Simulation summary

[DFT-PBEsol] KZnBi intermetallic (P4/nmm, No. 129), (100) face, 4.7 Å thick layer: workfunction = 2.90 eV
[DFT-PBE] platinum indium antimonide (Pt4InSb) (C2/m, No. 12), (010) face, 5.9 Å thick layer: workfunction = 4.80 eV
[DFT-PBE] titanium molybdenum nitride (Ti3MoN2) (Imm2, No. 44), (010) face, 4.2 Å thick layer: workfunction = 3.28 eV
[DFT-PBEsol] hafnium zirconium titanium nitride (HfZrTiN3) (Imm2, No. 44), (010) face, 8.9 Å thick layer: workfunction = 2.41 eV
[DFT (LDA)] AlN, Si substituting for Al in a sheet, 1 in 16 (remark: doubtful: the k-mesh, or the interpolation on it, may be too coarse): workfunction = 2.66 eV
[DFT-PBE] Fe2CoPd intermetallic (P4/mmm, No. 123), (110) face, 7.8 Å thick layer: workfunction = 4.63 eV
[HSE03] ordered PbS0.4Se0.4Te0.2(11-20) surface (R-3m, No. 166), 6.5 Å thick layer (remark: doubtful: the step to a band edge, which was taken from another method's bands, may not hold here): workfunction = 4.36 eV
[DFT-PBEsol] B2 AuMg(110) surface (Pm-3m, No. 221), 6.9 Å thick layer: workfunction = 4.13 eV
[TPSS] ScVSi2 (Pmn21), (100) surface, 3.6 Å film: workfunction = 4.12 eV
[DFT-r2SCAN] FeB-type NiY(010) surface (Pnma, No. 62), 8.1 Å thick layer: workfunction = 3.44 eV
[DFT-PBEsol] AuZn intermetallic (P63/mmc, No. 194), (10-10) face, 10.2 Å thick layer: workfunction = 4.30 eV
[DFT-r2SCAN] D0a MoNi3(100) surface, 4.2 Å thick layer: workfunction = 5.06 eV
[DFT-PBE] IrMoO5 (Amm2), (010) surface, 9.9 Å film: workfunction = 5.23 eV
[r²SCAN+rVV10] iridium platinum silicide (IrPtSi2) (Pmn21, No. 31), (100) face, 5.3 Å thick layer: workfunction = 4.98 eV
[DFT-r2SCAN] yttrium nickel carbide (YNiC2) (Amm2, No. 38), (010) face, 9.0 Å thick layer: workfunction = 4.23 eV
[rev-vdW-DF2] Sr2PdO3, (001) film, about 13 Å thick, with Pb for the outermost Sr (remark: doubtful): workfunction = 3.95 eV
[DFT-PBE] Ru2NiAl3 intermetallic (Cmmm, No. 65), (010) face, 12.3 Å thick layer: workfunction = 4.86 eV
[DFT-PBEsol] niobium tungsten sulfide (NbWS4) (Pm, No. 6), ultrathin sheet, 2-layer-thick film: workfunction = 6.05 eV
[DFT-PBEsol] Pt3Se4Te2 (C2/m), (100) surface, 6.7 Å film: workfunction = 5.39 eV
[DFT-r2SCAN] lanthanum rhodium germanide (LaRhGe3) (I4mm, No. 107), (100) face, 8.8 Å thick layer: workfunction = 4.11 eV
[DFT-PBE] NiCu2 intermetallic, (111) slab, with a thickness of about 13 Å: workfunction = 5.00 eV
[PBEsol+D3(BJ)] Zn2Al3 intermetallic, (010) slab, thickness ≈ 14 Å, indexed as {110} in the underlying cubic cell, Ga substituted for the outermost Al: workfunction = 4.26 eV
[vdW-DF-cx] Pd4Au3Ag2In3 (Imm2), (010) surface, 18.9 Å film: workfunction = 4.33 eV
[DFT-r2SCAN] LaPtIn (P-62m), (10-10) surface, 6.6 Å film: workfunction = 2.64 eV
[DFT-r2SCAN] NiAs-type NiBi (P63/mmc), (11-20) surface, 8.2 Å film: workfunction = 4.39 eV
[DFT-PBEsol] B2 AlNi(110) surface (Pm-3m, No. 221), 6.1 Å thick layer: workfunction = 4.94 eV [measured: work function = 4.8 eV (single crystal, (110) face)]
[DFT-PBE] sodium gold cadmium germanide (NaAu2CdGe2) (Imm2, No. 44), (100) face, 8.6 Å thick layer: workfunction = 3.94 eV
[DFT-PBEsol] Co (Fd-3m), (001) surface, 4.3 Å film: workfunction = 4.36 eV [measured: Co (P63/mmc): work function = 5 eV (approximate mid-value of reported values)]
[revPBE] palladium niobium sulfide (PdNb2S6) (C2/m, No. 12), ultrathin sheet, 2-layer-thick film: workfunction = 5.58 eV
[DFT-PBEsol] GaAl2Bi3 (Imm2), (010) surface, 6.7 Å film: workfunction = 4.43 eV
[DFT-PBE] tantalum titanium silicide (TaTiSi2), (100) slab, ca. 10 Å thick, in the ordered crystal's own setting: workfunction = 4.08 eV
[DFT-PBEsol] cobalt boride (CoB) (Cmcm, No. 63), (010) face, 14.3 Å thick layer: workfunction = 5.16 eV